DFT results

[rev-vdW-DF2] Hf₃TiCN₃ (space group R3m): density of states within about 0.4 eV of the Fermi level = 0.307 states/eV per atom
[LDA] Mg₂LaNi (space group Cmcm), (0 0 1)-oriented surface, film thickness 16.5 Å: work function = 3.42 eV
[PBE] platinum dialuminide (PtAl₂) (space group I4/mmm), Cu_Pt defect, biaxial ε_∥ = +1% on (001), doping level 1/8: density of states within about 0.4 eV of the Fermi level = 0.392 states/eV per atom
[LDA] orthorhombic PtSi (space group Pnma) (remark: doubtful: it includes the strain energy of another functional's geometry): formation energy = -0.71 eV per atom; vs expt.: formation enthalpy = -120 kJ/mol (298.15 K)
[PW91] InGa2As3 (space group Cm), neutral In vacancy, 30-atom cell, from the pure elements (remark: doubtful: it includes the strain energy of another functional's geometry): formation energy = 2.14 eV
[PBE+D3(BJ)] ordered In₀.₅Ga₀.₅S₀.₂₅Se₀.₇₅ (space group P3m1): shear modulus (Hill average) = 17.00 GPa, Young's modulus (Hill average) = 42.68 GPa, elastic constant C11 = 76.16 GPa, elastic constant C12 = 23.35 GPa
[PBE+D3(BJ)] ordered In₀.₅Ga₀.₅Se, nanosheet: electron affinity = 3.97 eV
[PBEsol] PtPd₂ (space group I4/mmm), (0 0 1)-oriented surface, film thickness 5.9 Å (remark: doubtful: it includes the strain energy of another functional's geometry): surface energy = 1.94 J/m²
[PBE] nickel (Ni), thin (11-20)-oriented layer, ≈8-Å-thick layer: work function = 4.43 eV
[HSEsol] Bi₃SbSe₃Te₃ (space group Cm) (remark: doubtful: it includes the strain energy of another functional's geometry): energy of mixing from Sb4Se3Te3 and Bi4Se3Te3 in the C2/m structure = -1.478 meV/atom
[HSE06] yttrium scandate (YScO₃) (space group P2₁/m), (0 1 0)-oriented surface, film thickness 7.5 Å: computed band gap = 4.49 eV; vs expt.: YScO3 (phase not stated): band gap = 5.8 eV (film, co-sputtered on Ge)
[PBE+D3(BJ)] In4Se3S (space group C2/m): formation energy = -0.51 eV per atom
[PBE] ordered CuIn₀.₅Ga₀.₅O₂ (space group P-3m1), Zn_Ga defect, 1 in every 4 substituted: substitution energy = 1.38 eV
[PBEsol] CuNiSeTe (space group R3m), (11-20) surface, 3.7 Å film (remark: doubtful): density of states within about 0.2 eV of the Fermi level = 0.617 states/eV per atom
[optB88-vdW] CuAl₄ (space group Immm), V_Al× defect (next to 11 Al and 1 Cu), Al-rich case, periodic cell with 35 atoms (remark: doubtful: it includes the strain energy of another functional's geometry): formation energy = 0.11 eV
[HSE06@PBE] GaAlN2 (space group P3m1): computed band gap = 4.20 eV
[PBEsol] ordered Sn₀.₂₅Si₀.₇₅O₂ (space group P2): hole mass (harmonic mean over directions) = 1.296 m_e, energy of mixing from SnO2 and SiO2 in the Pbcn structure = 77.33 meV/atom
[r2SCAN] YScTaNbO₈ (space group P2) (remark: doubtful): hole mass (harmonic mean over directions) = 2.064 m_e
[LDA] titanium dioxide-II (space group Pbcn), Heᵢ× defect, O-rich case, periodic cell with 24 atoms (remark: doubtful: it includes the strain energy of another functional's geometry): formation energy = 1.40 eV
[PBE+D3] Ga₃Al₃As₂PSb₃ (space group P31m), (10-10)-oriented surface, film thickness 12.5 Å: ionization energy = 4.63 eV
[PET-OMat-S (machine-learned potential)] PdNiGe (space group P4/nmm), neutral Ni-on-Pd antisite, 24-atom cell, from the pure elements: formation energy = 0.75 eV
[HSE06@PBE] ordered Sn₀.₃₇₅Si₀.₆₂₅ (space group P-43m), Sn_Si× defect (next to 1 Si and 3 Sn), cell size N_atoms = 32: computed widest gap near the Fermi level = 0.854 eV, computed gap between filled and empty levels = 0.854 eV
[PBEsol] IrCoGeSi, (100) film, about 14 Å thick (on the ordered crystal's own axes): work function = 4.73 eV
[rigid-ion Morse (force field)] ordered Mg₀.₅Zn₀.₅O (space group Cmmm), (1 0 0)-oriented surface, film thickness 15.5 Å: surface energy = 2.90 J/m²
[PBEsol] Sc3B2AlN6 (space group Cm) (remark: doubtful): hole mass (harmonic mean over directions) = 1.624 m_e
[RPBE] In₃P₂As (space group Imm2), (0 1 0)-oriented surface, film thickness 12.8 Å: computed band gap = 0.77 eV
[PBEsol] BaNi2P4 (space group I4/mmm): lattice constant a = 6.508 Å, lattice constant c = 5.704 Å
[LDA] GeBiSbTe₄ (space group R3m), nanosheet, 1-layer: ionization energy = 5.17 eV
[PBEsol] Mg₂Zn (space group C2/m): density of states within about 0.2 eV of the Fermi level = 0.355 states/eV per atom
[PBE] TiTaC₂ (space group R-3m), (11-20)-oriented surface, film thickness 7.8 Å: density of states within about 0.2 eV of the Fermi level = 0.365 states/eV per atom
[PBE] HfTi₂GeO₈ (space group C222), V_O× defect (next to 1 Ge, 1 Hf and 1 Ti), 36-atom cell, chemical potentials of the pure elements (remark: doubtful: it includes the strain energy of another functional's geometry): formation energy = 4.22 eV
[PET-MAD-S 1.6 (machine-learned potential)] Cs3RbBa4I12 (space group Pm): transverse speed of sound in a polycrystal = 1.125 km/s, elastic Debye temperature = 101.8 K